DFT results

We ran GGA-PBE on Rb2AuAs (space group Cmcm, no. 63) and found that its atomic volume is 34.5 Å^3/atom. When double perovskite NaBa2IO6 is calculated with GGA-PBE, the atomic volume is 15.1 Å^3/atom. We ran r2SCAN+U on Li2FeF4 (space group C2/m, no. 12) and found that its atomic volume is 10.7 Å^3/atom. When MgCl2·H2O (space group P2_1, no. 4) is calculated with r²SCAN, the atomic volume is 15.2 Å^3/atom. We ran r²SCAN on VO2 (space group P-31m, no. 162) and found that its atomic volume is 9.5 Å^3/atom. Experimentally, VO2 (P21/c) has a volume of 9.79 Å³/atom (diffraction). We ran GGA-PBE on rocksalt ScP (space group Fm-3m, no. 225) and found that its atomic volume is 18.7 Å^3/atom. Experiment gives it a volume of 18.74 Å³/atom (diffraction). We ran r2SCAN+U on Lu5Fe2O12 (space group C2, no. 5) and found that its atomic volume is 12.0 Å^3/atom. When BeF2 (space group I-43m, no. 217) is calculated with r²SCAN, the atomic volume is 16.0 Å^3/atom. Experimentally, BeF2 (I-43m) has a volume of 17.24 Å³/atom (diffraction). When BaVS3 (space group Cmc21) is calculated with r²SCAN, the atomic volume is 23.3 Å^3/atom. Experiment gives BaVS3 (Cmc21) a volume of 21.73 Å³/atom (diffraction). We ran GGA-PBE on Sc3Ti2Ga4 (space group P6_3/mcm, no. 193) and found that its atomic volume is 18.3 Å^3/atom. We ran r²SCAN on CaFeIO6 (space group P312) and found that its atomic volume is 12.8 Å^3/atom. When CaYH5 (space group P4/mmm, no. 123) is calculated with r2SCANh, the atomic volume is 10.5 Å^3/atom. We ran r²SCAN on Ni2NbSn (space group Fm-3m) and found that its atomic volume is 14.5 Å^3/atom. Experimentally, it has a volume of 14.74 Å³/atom (diffraction). When Sb(ClO2)Cl2 (space group C2/c, no. 15) is calculated with r2SCAN+D4, the atomic volume is 25.4 Å^3/atom. When Eu(NH2)2 (space group I4_1/amd, no. 141) is calculated with r²SCAN, the atomic volume is 11.4 Å^3/atom. We ran optB86b-vdW on LuOBr (space group P4/nmm) and found that its atomic volume is 19.6 Å^3/atom. In the lab, LuOBr (P4/nmm) shows a volume of 19.73 Å³/atom (293 K, diffraction). We ran GGA-PBE on Ba2PtTe2 (space group Ibam, no. 72) and found that its atomic volume is 36.0 Å^3/atom. When CsCrP2S7 (space group C2) is calculated with GGA-PBE, the atomic volume is 27.5 Å^3/atom. As measured, it has a volume of 24.93 Å³/atom (290 K, diffraction). When RbHS (space group P4/nmm, no. 129) is calculated with r²SCAN, the atomic volume is 23.7 Å^3/atom. We ran r²SCAN on AlPO4 (space group Cmcm, no. 63) and found that its atomic volume is 9.7 Å^3/atom. Experimentally, AlPO4 (P3121) has a volume of 12.86 Å³/atom (diffraction). When ordered Rb0.5K0.5FeO2 (space group F-43m, no. 216) is calculated with r²SCAN, the atomic volume is 18.6 Å^3/atom. When Hf3Mo2N3 (space group I4/mmm, no. 139) (NM calculation) is calculated with r²SCAN, the atomic volume is 12.8 Å^3/atom. When CsLaCdTe3 (space group Cmcm) is calculated with r²SCAN, the atomic volume is 41.0 Å^3/atom. In experiments on CsLaCdTe3 (Cmcm), the volume is 39.28 Å³/atom (293 K, diffraction). When WNi2Os3 (space group Pm, no. 6) is calculated with GGA-PBE, the atomic volume is 13.4 Å^3/atom.